Computed values

* Nb1 O2 (I4_1/amd, #141), under biaxial strain of -1.5% in the (001) plane: r2SCAN strain perpendicular to the (001) plane 0.517 %
* GeSi3 (P3m1): GFN1-xTB (tight binding) V/N 22.6 Å³/atom
* ordered AlP0.75As0.25 (I-42m, #121): PET-OMAD-S (machine-learned potential) lowest q = 0 optical phonon frequency ν_opt (minus sign if imaginary) 115.8 cm⁻¹
* B2 RbCl, under biaxial strain of +1% in the (111) plane: PBE V/N 32.3 Å³/atom; vs experiment: unstrained RbCl (Fm-3m): volume 35.60 Å³/atom (diffraction)
* Ge1 Pd2 Pt6 Si7 (Pm, #6): PET-OMat-S (machine-learned potential) (remark: without LO-TO splitting) maximum zone-center phonon frequency (no LO-TO splitting) 401 cm⁻¹
* Ge1 Pd2 Pt2 Si3 (Pm, #6): CHGNet 0.3.0 (machine-learned potential) V/N 15.7 Å³/atom
* Pt2 Rb1 S3 (R-3m, #166): MACE-MPA-0 (machine-learned potential) lowest q = 0 optical phonon frequency ν_opt (minus sign if imaginary) 33.93 cm⁻¹
* Al3 As1 Sb2 (Imm2, #44): r2SCAN calculated minimum direct band gap 1.424 eV
* Ca1 O3 Zr1 (P4mm, #99): AM05 lowest q = 0 optical phonon frequency ν_opt (minus sign if imaginary) 70.14 cm⁻¹
* cubic perovskite SrCoO3, under biaxial strain of -0.8% in the (001) plane: SCAN N(E) within ~0.2 eV of EF 0.626 states/eV per atom, degree of spin polarisation around EF -69.14 %, maximum local spin moment 2.186 μ_B; vs experiment: unstrained SrCoO3 (cubic perovskite, Pm-3m): ordered moment 2.1 μB (polycrystal, for Co, electrochemical synthesis)
* F3 Fe1 Na1 (Cmcm, #63), AFM stacking of FM (010) layers: PBE net magnetic moment μ 0.00 μ_B/atom
* C5 Ge1 Si6 (P3m1, #156), at a pressure of 3 GPa: LDA N(E) within ~0.4 eV of EF 0.141 states/eV per atom
* Cd2 I1 P1 (P3m1, #156), under biaxial strain of -1.6% in the (0001) plane: HSE06 calculated minimum direct band gap 0.669 eV
* NiAs-type NiTe, under biaxial strain of -0.5% in the (0001) plane: MACE-MPA-0 (machine-learned potential) (remark: without LO-TO splitting) maximum zone-center phonon frequency (no LO-TO splitting) 193 cm⁻¹
* ordered Ge1.5Si1.5N4 (R-3m, #166): PBEsol unit-cell parameter a 5.632 Å, unit cell dimension c 13.88 Å, density ρ 5.413 g/cm³, mean nearest-neighbour (NN) spacing 1.884 Å
* In1 Li1 O1 (P4/mmm, #123), under biaxial strain of +4.5% in the (110) plane: PET-OMAD-S (machine-learned potential) (remark: without LO-TO splitting) maximum zone-center phonon frequency (no LO-TO splitting) 453 cm⁻¹
* NaBr2F (P4/mmm): revTPSS electron effective mass m* 0.37 m_0
* Fe1 Ni1 O6 Ti2 (R3, #146): PBE ΔHf -2.15 eV atom⁻¹
* O4 Ta1 Y1 (P2_1, #4), under biaxial strain of +1% in the (001) plane: PBEsol first-shell Ta bond distance (max.) 2.170 Å, strain perpendicular to the (001) plane -0.918 %
* ordered CdSe0.8Te0.2 (I-4m2, #119): Stillinger-Weber (force field) lowest q = 0 optical phonon frequency ν_opt (minus sign if imaginary) 49.13 cm⁻¹
* defect chalcopyrite HgGa2S4 (I-4, #82): r2SCAN harmonic mean of the directional hole effective masses 0.465 m_0
* hexagonal ReB2, at a pressure of 4 GPa: PET-OMat-S (machine-learned potential) V/N 9.1 Å³/atom; vs experiment: ReB2 (P63/mmc) at ambient pressure: volume 9.08 Å³/atom (diffraction)
* BaSb2O6 (P-31m): RPBE calculated minimum direct band gap 2.685 eV
* Cu2 In1 La1 (Fm-3m, #225), -4.5% axial strain in the [111] direction: WC (remark: without LO-TO splitting) maximum zone-center phonon frequency (no LO-TO splitting) 186 cm⁻¹